DFT results

hexagonal Ga1 S1 in P63/mmc, relaxed from the NiAs structure type by DFT (r2SCAN) => cell volume per atom 17.9 A^3/atom
UFe2P2 in P4/nmm by MACE-MPA-0 (machine-learned potential) (remark: without LO-TO splitting) => highest Γ-point phonon frequency 363 cm^-1
tetragonal I1 La1 O4 Y2 in P4/mmm by DFT (r2SCAN) => theoretical density 5.500 g/cm3, average nearest-neighbor distance 2.417 Å, a-axis lattice constant 4.024 Å, cell length c 9.466 Å, average nearest-neighbor distance at the 4-coordinate Y site 2.187 Å
tetragonal Cr1 O6 S1 in P4/mmm by DFT (r2SCAN) => heat of formation -0.61 eV atom⁻¹
rhombohedral Al1 La2 O6 Y1 in R-3 by SevenNet-0 (machine-learned potential) => heat of formation -3.35 eV atom⁻¹
TaTiNb4Ge4 in P4/m, +2.25% biaxial strain in the (110) plane, other dimensions held by DFT (r2SCAN) => calculated VBM–CBM gap 0.00 eV
tetragonal O3 P1 Sr1 in I4/mmm by DFT (r2SCAN) => heat of formation -2.21 eV atom⁻¹
rhombohedral Co3 Cu1 Ta1 W1 in R3m by SOGGA11 => electronic DOS in a window of about ±0.2 eV centered on the Fermi energy 1.469 states/eV per atom, spin polarisation of the electronic states near the Fermi level 1.75 %, maximum spin magnetic moment on a single atom 0.118 μB
tetragonal Ag1 O2 Sr1 in P4/mmm by DFT (r2SCAN) => a-axis lattice constant 4.202 Å, cell length c 3.367 Å, theoretical density 6.355 g/cm3, average nearest-neighbor distance 2.249 Å
tetragonal Ca1 Mn2 Sn2 in I4/mmm by PET-OMat-S (machine-learned potential) (remark: not the ground state; doubtful: it relaxed to a cell whose proportions differ from the given one's by over 8%) => frequency of the lowest Γ-point optical mode (negative values denote imaginary frequencies) 51.89 cm^-1
cubic Fe1 H6 Mg2 in Fm-3m, shear strain of +4.5% between the [110] and [001] directions by DFT-PBEsol (remark: without LO-TO splitting) => highest Γ-point phonon frequency 1923 cm^-1 [experimental value: unstrained Fe1 H6 Mg2 (Fm-3m): highest zone-centre phonon = 1873 cm⁻¹ (Raman and inelastic neutron scattering)]
monoclinic O8 P2 Rb1 Ta1 in C2/m, under uniaxial strain of +1% in the [001] direction by AM05 (remark: doubtful) => hole effective mass (harmonic mean over directions) 3.601 m₀
triclinic C8H10FNO in P-1 by r2SCAN+D3(BJ) => cell volume per atom 8.4 A^3/atom
trigonal Be5 Cd3 S4 Se4 in P3m1, P = 4 GPa by hybrid DFT (HSE06) => cell volume per atom 18.6 A^3/atom
trigonal Ga2 Mg2 O2 Se3 in P-3m1 by r2SCAN+D3(BJ) => me* 0.21 m₀
ε-Ti2N in P42/mnm, -4.5% uniaxial strain along [001], other dimensions held by vdW-DF-cx => electronic DOS in a window of about ±0.2 eV centered on the Fermi energy 0.464 states/eV per atom
tetragonal BaTiO3 in P4mm, shear strain of +5.4% between the [100] and [001] directions by hybrid DFT (HSE06) => calculated VBM–CBM gap 3.61 eV [experimental value: unstrained BaTiO3 (tetragonal, P4mm): band gap = 3.3 eV]
orthorhombic Ge1 Mn4 Os1 in Cmmm by DFT-PBEsol (remark: doubtful) => total magnetic moment per atom 0.21 Bohr magnetons per atom
monoclinic Al1 Br2 I1 in C2/m by r2SCAN+D3(BJ) => cell volume per atom 29.8 A^3/atom
monoclinic Al1 Cu4 Li1 in C2/m by vdW-DF2 => cell volume per atom 13.5 A^3/atom
Sn3Si2 in R3m, +1.6% uniaxial strain along [11-20] by DFT (r2SCAN) => average transverse strain -0.402 %
tetragonal C2 La3 Sn1 in I4/mmm by SCAN => electronic DOS in a window of about ±0.2 eV centered on the Fermi energy 0.296 states/eV per atom
hexagonal Al3 Au1 Hf3 Rh2 in P-62m by SevenNet-0 (machine-learned potential) (remark: doubtful: it relaxed to a cell whose proportions differ from the given one's by over 8%) => compression modulus 155 GPa
trigonal Cs1 K1 Se1 Te1 in P3m1, under uniaxial strain of -1.2% in the [11-20] direction by hybrid DFT (HSE06) => calculated Eg (direct) 1.778 eV, hole effective mass (harmonic mean over directions) 1.820 m₀, strain energy per atom 0.337 meV/atom, applied uniaxial stress (σ > 0 for tension) -0.183 GPa